* AlBP2 in P-4m2: LDA mean atomic volume 15 Å^3/atom
* antifluorite lithium selenide in Fm-3m: PW91 mean atomic volume 18 Å^3/atom; vs expt.: volume = 18.05 Å³/atom (diffraction)
* palladium (Pd) in Fm-3m, +1.5% (001) biaxial strain: GFN1-xTB (tight binding) mean atomic volume 16 Å^3/atom; vs expt.: unstrained Pd (Fm-3m): volume = 14.71 Å³/atom (diffraction)
* Heusler ScPt2Sn: r²SCAN mean atomic volume 18 Å^3/atom; vs expt.: volume = 17.28 Å³/atom (diffraction)
* potassium zinc phosphide KZnP in P-6m2: AM05 mean atomic volume 24 Å^3/atom; vs expt.: KZnP (P63/mmc): volume = 24.48 Å³/atom (diffraction)
* calcium cobalt germanide CaCo2Ge2 in I4/mmm: PET-OMAD-S (machine-learned potential) mean atomic volume 16 Å^3/atom
* iron diarsenide (FeAs2) in Pnnm, +3% axial strain in the [100] direction: r²SCAN mean atomic volume 15 Å^3/atom; vs expt.: unstrained FeAs2 (Pnnm): volume = 15.23 Å³/atom (diffraction)
* strontium diboride (SrB2) in P6/mmm: r²SCAN mean atomic volume 14 Å^3/atom
* tantalum niobium carbide TaNbC in P3m1: GGA-PBEsol mean atomic volume 14 Å^3/atom
* NaTl-type LiGa: GGA-PBE mean atomic volume 16 Å^3/atom; vs expt.: volume = 14.67 Å³/atom (diffraction)
* cubic rubidium selenide: AM05 mean atomic volume 43 Å^3/atom; vs expt.: volume = 42.97 Å³/atom (diffraction)
* rutile germanium dioxide, under 4 GPa: rigid-ion Morse (force field) mean atomic volume 9 Å^3/atom; vs expt.: GeO2 (P42/mnm) at ambient pressure: volume = 9.23 Å³/atom (diffraction)